Computed values

Q: What does r²SCAN+rVV10 give for CrMoSe₂S₂ (P6̄m2)?
A: The Cr c-axis RMS displacement at 298 K is 0.091 Å, the u_rms,⊥c(Cr, 298 K) is 0.076 Å, the Mo c-axis RMS displacement at 298 K is 0.079 Å, the u_rms,⊥c(Mo, 298 K) is 0.060 Å, the Se c-axis RMS displacement at 298 K is 0.091 Å and the u_rms,⊥c(Se, 298 K) is 0.084 Å.

Task: estimate the r²SCAN result for MgPd5P (P4/mmm).
Answer: Mg c-axis RMS displacement at 298 K 0.089 Å, u_rms,⊥c(Mg, 298 K) 0.090 Å, Pd c-axis RMS displacement at 298 K 0.075 Å, u_rms,⊥c(Pd, 298 K) 0.077 Å, P c-axis RMS displacement at 298 K 0.079 Å and u_rms,⊥c(P, 298 K) 0.070 Å

Q: What does r²SCAN give for AgScP₂O₇ (P2₁/c)?
A: The max. phonon frequency is 1253 cm^-1, the highest zone-centre LO frequency is 1253 cm^-1, the mean vibrational frequency is 473 cm^-1, the Debye temperature from the mean phonon frequency is 908 K, the widest gap in the phonon density of states is 186 cm^-1 and the zero-point energy (ZPE) is 88.0 meV/atom.

Q: What does r²SCAN give for the Mo 3d core level of Mo₃S₄ (R3̄) (reference: molybdenum, in space group 229)?
A: The Fermi-level-referenced binding energy (BE) is 227.58 eV, the chemical shift of the core level is -0.32 eV, the core-level shift in the initial-state approximation is -0.15 eV and the screening contribution to ΔE_B is -0.16 eV.

Task: estimate the r²SCAN result for Ba₅Nb₃O₃F₂₀ (P6₃/m).
Answer: F c-axis RMS displacement at 298 K 0.121 Å and u_rms,⊥c(F, 298 K) 0.136 Å

Q: What does r²SCAN give for Hf₂FePtSb₂ (I4̄2d) (T = 600 K)?
A: The κ_ph ∥ a is 4.9 W/mK, the κ_ph ∥ b is 4.9 W/mK and the κ_lat (c axis) is 4.5 W/mK.

Q: What does r²SCAN give for Na4Al3Si3O12Cl (P-43n) (remark: signs depend on the cell's orientation)?
A: The piezoelectric charge coefficient d14 is 6.8 pC/N.

Q: What does r²SCAN give for Dy₂O₂(CN₂) (P3̄m1)?
A: The rms atomic displacement of dysprosium per Cartesian direction at 0 K is 0.030 Å, the rms atomic displacement of carbon per Cartesian direction at 0 K is 0.057 Å, the rms atomic displacement of oxygen per Cartesian direction at 0 K is 0.052 Å and the rms atomic displacement of nitrogen per Cartesian direction at 0 K is 0.063 Å.

Q: What does HSE06 + SOC give for holes in HfP2S6 (Fdd2)?
A: The thermopower at room temperature for a doping level of 1e+18 cm⁻³ is 675 μV/K, the thermopower at room temperature for a doping level of 1e+19 cm⁻³ is 477 μV/K, the thermopower at room temperature for a doping level of 1e+20 cm⁻³ is 280 μV/K and the thermopower at room temperature for a doping level of 1e+21 cm⁻³ is 90 μV/K.

Q: What does HSE06 + SOC give for electrons in Li3In2(PO4)3 (R-3)?
A: The thermopower at room temperature for a doping level of 1e+18 cm⁻³ is -419 μV/K, the thermopower at room temperature for a doping level of 1e+19 cm⁻³ is -227 μV/K and the thermopower at room temperature for a doping level of 1e+20 cm⁻³ is -76 μV/K.

Task: estimate the r²SCAN result for NiPtCuGa (Pmmm).
Answer: temperature coefficient of resistivity at room temperature 0.35 % per K, resistivity ρ at T = 77 K 2.1 μΩ cm, 8 nm wire resistivity at room temperature along the best of three axes 24 μΩ cm, 300 K current-weighted mean free path of conduction electrons 15 nm, Drude scattering time τ at room temperature 25 fs and κ_e (Wiedemann–Franz, 300 K) 63 W/mK

Task: estimate the r²SCAN result for L12 Ni₃Cu.
Answer: average on-site force constant of Ni 153 N/m and average on-site force constant of Cu 170 N/m

Task: estimate the r²SCAN+rVV10 result for CdZn₃Te₄ (P4̄3m) (T = 300 K).
Answer: frequency at which the normalised accumulated lattice thermal conductivity reaches 50% 31 cm^-1 and frequency at which the normalised accumulated lattice thermal conductivity reaches 90% 76 cm^-1

Q: What does r²SCAN give for NH₄AgMoS₄ (I4̄)?
A: The powder SHG coefficient is 29.0 pm/V, the maximum SHG coefficient d for parallel pump and harmonic polarizations is 39.6 pm/V and the Miller's ratio is 0.298 pm/V.

Task: estimate the r²SCAN result for ZnSiO₃ (Pbca).
Answer: phonon free energy F_ph(50 K) 85 meV/atom, phonon free energy F_ph(100 K) 84 meV/atom, phonon free energy F_ph(200 K) 76 meV/atom, phonon free energy F_ph(298 K) 62 meV/atom, phonon free energy F_ph(600 K) -15 meV/atom and phonon free energy F_ph(1000 K) -168 meV/atom

Task: estimate the r²SCAN+U result for CrIrF₆ (R3̄).
Answer: rms atomic displacement of chromium per Cartesian direction at 0 K 0.037 Å, rms atomic displacement of iridium per Cartesian direction at 0 K 0.027 Å and rms atomic displacement of fluorine per Cartesian direction at 0 K 0.058 Å

Measurements on Cu3(SeO3)2Cl2 (C2/m) find a volume of 15.19 Å³/atom (292 K, diffraction).
Task: estimate the r²SCAN+rVV10 result for Cu3(SeO3)2Cl2 (C2/m).
Answer: atomic volume 15.0 Å^3/atom

Task: estimate the HSE06 + SOC result for conduction-band electrons in BaIn₂ (Imma).
Answer: thermopower at 900 K for a doping level of 1e+18 cm⁻³ 4 μV/K, thermopower at 900 K for a doping level of 1e+19 cm⁻³ 3 μV/K, thermopower at 900 K for a doping level of 1e+20 cm⁻³ 2 μV/K and thermopower at 900 K for a doping level of 1e+21 cm⁻³ -17 μV/K

Q: What does r²SCAN give for CaB₂O₄(I)?
A: The O a-axis RMS displacement at 298 K is 0.081 Å, the O rms displacement from equilibrium along b, ⟨u_b²⟩^(1/2), at 298 K is 0.083 Å and the O c-axis RMS displacement at 298 K is 0.135 Å.

Q: What does r²SCAN+U give for MnGaMoO₆ (P4₂nm) (T = 600 K)?
A: The κ_ph ∥ a is 7.3 W/mK, the κ_ph ∥ b is 7.3 W/mK and the κ_lat (c axis) is 8.3 W/mK.

Q: What does r²SCAN give for ZnSeO₃ (Pbca)?
A: The rms atomic displacement of zinc per Cartesian direction at 0 K is 0.045 Å, the rms atomic displacement of selenium per Cartesian direction at 0 K is 0.039 Å and the rms atomic displacement of oxygen per Cartesian direction at 0 K is 0.061 Å.

Task: estimate the HSE06 + SOC result for conduction-band electrons in ThGeO₄ (I4₁/a).
Answer: maximum PF/τ at room temperature 14 ×10¹⁰ W/(m K² s), maximum PF/τ at 600 K 33 ×10¹⁰ W/(m K² s) and maximum PF/τ at 900 K 45 ×10¹⁰ W/(m K² s)

Q: What does r²SCAN give for MgGaAlO₄ (P4₁22)?
A: The phonon free energy F_ph(50 K) is 81 meV/atom, the phonon free energy F_ph(100 K) is 80 meV/atom, the phonon free energy F_ph(200 K) is 76 meV/atom, the phonon free energy F_ph(298 K) is 65 meV/atom, the phonon free energy F_ph(600 K) is 0.0 meV/atom and the phonon free energy F_ph(1000 K) is -141 meV/atom.

Q: What does r²SCAN+rVV10 give for Cs₂AgNbS₄ (Fddd) (T = 300 K)?
A: The median group velocity v_g of the heat carriers in the direction of maximum thermal conductivity is 1.3 km s⁻¹ and the median lifetime of heat-carrying phonons along the direction of highest thermal conductivity is 2.7 ps.

Task: estimate the r²SCAN+rVV10 result for As2Te2S (P-1) (at 600 K).
Answer: 50% quantile of the κ_L-weighted phonon frequency distribution for a 100 nm grain size 25 cm^-1 and 90% quantile of the κ_L-weighted phonon frequency distribution for a 100 nm grain size 76 cm^-1

Q: What does HSE06 + SOC give for conduction-band electrons in Tl₂AlF₅ (Cmcm)?
A: The thermopower at 600 K for a doping level of 1e+18 cm⁻³ is -591 μV/K, the thermopower at 600 K for a doping level of 1e+19 cm⁻³ is -394 μV/K, the thermopower at 600 K for a doping level of 1e+20 cm⁻³ is -206 μV/K and the thermopower at 600 K for a doping level of 1e+21 cm⁻³ is -65 μV/K.

Task: estimate the r²SCAN+rVV10 result for CsSmCdTe₃ (Cmcm).
Answer: rms atomic displacement of cesium per Cartesian direction at 298 K 0.163 Å, rms atomic displacement of samarium per Cartesian direction at 298 K 0.118 Å, rms atomic displacement of cadmium per Cartesian direction at 298 K 0.135 Å and rms atomic displacement of tellurium per Cartesian direction at 298 K 0.120 Å

Q: What does r²SCAN give for the Ca 2p core level of CaNi₅ (P6/mmm) (reference: calcium, in space group 225)?
A: The Fermi-level-referenced binding energy (BE) is 344.43 eV, the chemical shift of the core level is -1.77 eV, the core-level shift in the initial-state approximation is -2.55 eV and the screening contribution to ΔE_B is 0.78 eV.

Task: estimate the r²SCAN result for CoSbS (Pbca) (remark: without LO-TO splitting).
Answer: highest phonon wavenumber at q = 0 (without LO–TO splitting) 363 cm^-1

Task: estimate the r²SCAN + SOC result for free holes in MgSb₄Se₇ (C2/m) (remark: The undoped crystal's own electrons and holes change the coefficient by 10 μV/K or more up to 10¹⁸ per cm³ at 600 K and up to 10¹⁹ at 900 K, and the second set's often at heavier doping and lower temperature too. Those values, of which some even have their sign reversed, hang on the gap, and on giving electrons and holes the same relaxation time. r2SCAN usually makes a gap too narrow. HSE06 gives these bands a gap of 0.58 eV).
Answer: maximum PF/τ at room temperature 24 ×10¹⁰ W/(m K² s), maximum PF/τ at 600 K 40 ×10¹⁰ W/(m K² s) and maximum PF/τ at 900 K 43 ×10¹⁰ W/(m K² s)

Task: estimate the r²SCAN + SOC result for holes in LiSiBO4 (I-4).
Answer: thermopower at room temperature for a doping level of 1e+18 cm⁻³ 760 μV/K, thermopower at room temperature for a doping level of 1e+19 cm⁻³ 562 μV/K, thermopower at room temperature for a doping level of 1e+20 cm⁻³ 366 μV/K and thermopower at room temperature for a doping level of 1e+21 cm⁻³ 187 μV/K

Task: estimate the r²SCAN result for La2Ni2Zn (Immm).
Answer: phonon free energy F_ph(50 K) 18 meV/atom, phonon free energy F_ph(100 K) 11 meV/atom, phonon free energy F_ph(200 K) -18 meV/atom, phonon free energy F_ph(298 K) -59 meV/atom, phonon free energy F_ph(600 K) -229 meV/atom and phonon free energy F_ph(1000 K) -514 meV/atom